{"compound": "yttrium chromium iridium oxide YCrIrO6", "space_group": "P-31c", "method": "r²SCAN+U and HSE06", "high-frequency relative permittivity": 7.28, "ionic dielectric constant ε_ion": 13.5, "index of refraction (n)": 2.70, "optical birefringence": 0.559, "below-bandgap Fresnel reflectance": 0.211, "αe [Å³ per formula unit]": 17.5}
{"compound": "CaV3O8", "space_group": "C2/m", "method": "HSE06", "high-frequency relative permittivity": 4.25, "index of refraction (n)": 2.06, "optical birefringence": 0.205, "below-bandgap Fresnel reflectance": 0.120, "αe [Å³ per formula unit]": 19.8}
{"compound": "praseodymium oxytelluride", "space_group": "I4/mmm", "method": "HSE06", "high-frequency relative permittivity": 6.02, "index of refraction (n)": 2.45, "optical birefringence": 0.241, "below-bandgap Fresnel reflectance": 0.177, "αe [Å³ per formula unit]": 16.4}
{"compound": "strontium hexafluorophosphate", "space_group": "P-4m2", "method": "r²SCAN and r²SCAN+rVV10", "high-frequency relative permittivity": 1.83, "index of refraction (n)": 1.35, "optical birefringence": 0.002, "below-bandgap Fresnel reflectance": 0.022, "αe [Å³ per formula unit]": 10.5, "largest ωLO among the polar modes [cm-1]": 970}
{"compound": "CuInSnSe4", "space_group": "I-4", "method": "HSE06", "high-frequency relative permittivity": 7.76, "index of refraction (n)": 2.78, "optical birefringence": 0.049, "below-bandgap Fresnel reflectance": 0.222, "αe [Å³ per formula unit]": 30.5}
{"compound": "yttrium aluminum monoclinic", "space_group": "P21/c", "experiment": "Y4Al2O9 (phase not stated): refractive index 1.76 (sputtered film, middle of transparent range)", "method": "r²SCAN", "high-frequency relative permittivity": 3.43, "ionic dielectric constant ε_ion": 10.3, "index of refraction (n)": 1.85, "optical birefringence": 0.031, "below-bandgap Fresnel reflectance": 0.089, "αe [Å³ per formula unit]": 21.8}
{"compound": "silver indium tungstate", "space_group": "P2/c", "method": "r²SCAN", "high-frequency relative permittivity": 4.98, "ionic dielectric constant ε_ion": 8.76, "index of refraction (n)": 2.23, "optical birefringence": 0.135, "below-bandgap Fresnel reflectance": 0.145, "αe [Å³ per formula unit]": 20.6}
{"compound": "beta-BFO", "experiment": "BiFeO3 (R3c): refractive index 2.91 (at 1550 nm, 298 K, polycrystalline film, graded-index model, spectroscopic ellipsometry); BiFeO3 (R3c): size of the birefringence 0.34 (at 550 nm, optically negative, 297 K, retardation measured on an oblique cut)", "method": "HSE06", "high-frequency relative permittivity": 6.99, "index of refraction (n)": 2.64, "optical birefringence": 0.042, "below-bandgap Fresnel reflectance": 0.203, "αe [Å³ per formula unit]": 9.56}